AlAsGaSb (space group #25) by DFT-PBEsol => Debye characteristic temperature from elastic data 301.4 K
F₉Lu₂Sc (space group #148) by DFT-PBEsol => aggregate compressional wave velocity V_P 5.097 km s⁻¹, polycrystalline transverse sound velocity 2.736 km s⁻¹, Debye characteristic temperature from elastic data 385.6 K
Zr4RhGa (space group I422) by PET-OMat-S (machine-learned potential) => modulus of rigidity (Hill average) 27.72 GPa, aggregate Young's modulus Y (VRH) 76.73 GPa, C11 148.4 GPa, C12 102.1 GPa, C13 83.59 GPa, C33 157.2 GPa
tetragonal OPt by DFT-PBEsol (remark: doubtful: two programs disagree under PBEsol) => average volume per atom 13 Å^3/atom [expt.: volume = 12.34 Å³/atom (diffraction)]
IrKS₂ (space group #166) by LDA+SOC => directional harmonic mean hole mass ⟨1/m_h*⟩⁻¹ 0.947 m_0
Al₃InP₂Sb₂ (space group #156) by rMS-RPBEl => directional harmonic mean hole mass ⟨1/m_h*⟩⁻¹ 0.253 m_0
B2 RuAl (space group Pm-3m), +0.5% biaxial strain in the (110) plane by DFT-HSE06 => computed electronic band gap 0.0 eV [expt.: unstrained RuAl (Pm-3m): band gap = 0 eV (metallic, no gap)]
AuInPd₂ (space group #123) by TPSS => computed electronic band gap 0.0 eV
AlAs₃GaIn₂Sb (space group #1) by DFT-HSE06 => average volume per atom 27 Å^3/atom
Au₂GaMn (space group #225), +2.4% uniaxial strain along [110] by DFT-r2SCAN (remark: doubtful: the k-mesh, or the interpolation on it, may be too coarse) => E_strained − E_unstrained 1.060 meV atom⁻¹, uniaxial stress (tension positive) 0.169 GPa
CGe₂Si₃ (space group #119), -1.2% uniaxial strain along [110] by GFN1-xTB (tight binding) => D(E) averaged from about 0.2 eV below to about 0.2 eV above E_F 0.061 states/eV per atom, E_strained − E_unstrained 0.900 meV atom⁻¹, uniaxial stress (tension positive) -1.222 GPa
Ge₂Si₃Sn (space group #156) by MACE-MPA-0 (machine-learned potential) => average volume per atom 24 Å^3/atom
LaO₄P (space group #88) by DFT-PBEsol => bulk modulus B_0 148 GPa [expt.: LaO4P (monazite, P21/c): bulk modulus = 99 GPa]
K₂PdS₂ (space group #71) by DFT-PBEsol => frequency of the lowest Γ-point optical mode (negative values denote imaginary frequencies) 86.34 1/cm, average ε_∞ 5.777, static refractive index n(0) averaged over directions 2.404
CHf₂Mo₂N₂ (space group #44) by DFT-PBEsol => D(E) averaged from about 0.2 eV below to about 0.2 eV above E_F 0.475 states/eV per atom, modulus of rigidity (Hill average) 136.5 GPa, aggregate Young's modulus Y (VRH) 350.1 GPa, VRH Poisson's ratio 0.282, aggregate compressional wave velocity V_P 6.221 km s⁻¹, polycrystalline transverse sound velocity 3.427 km s⁻¹
Ag₂Mg₃Sr (space group #191) by TPSS => D(E) averaged from about 0.2 eV below to about 0.2 eV above E_F 0.530 states/eV per atom
GaAl5P3Bi3 (space group Pmm2) by PET-OMAD-S (machine-learned potential) => frequency of the lowest Γ-point optical mode (negative values denote imaginary frequencies) 26.20 1/cm
Al₂Ga₂N₇Sc₃ (space group #166) by DFT-PBEsol => average volume per atom 10 Å^3/atom
SrPbTeO6 (space group P312) by PET-OMAD-S (machine-learned potential) => frequency of the lowest Γ-point optical mode (negative values denote imaginary frequencies) 83.40 1/cm, lattice thermal conductivity (κ_xx + κ_yy + κ_zz)/3 at 300 K 4.013 W/m·K, basal-plane (⊥ c) lattice thermal conductivity at T = 300 K 4.635 W/m·K, c-axis lattice thermal conductivity at 300 K 2.770 W/m·K, orientation-averaged phonon thermal conductivity at 300 K for isotopically pure material 4.033 W/m·K
O₃SnTi (space group #166), on the lattice of ZnTiO3 by HISS (remark: doubtful: a control may not isolate what it is meant to, or may not be quite as described) => computed electronic band gap 1.3 eV [expt.: unstrained O3SnTi (R-3): band gap = 1.82 eV (powder, diffuse reflectance)]
AlLa₂Si₂ (space group #71) by DFT-r2SCAN => room-temperature resistivity 58 micro-ohm cm
Al₃AsBi₃In (space group #38) by PET-MAD-S 1.6 (machine-learned potential) => formation energy per atom -0.1 eV per atom
InB4NAs4 (space group R3m) by DFT-r2SCAN => average volume per atom 14 Å^3/atom
Y2NiZn (space group Amm2) by DFT-HSE06 => frequency of the lowest Γ-point optical mode (negative values denote imaginary frequencies) 76.18 1/cm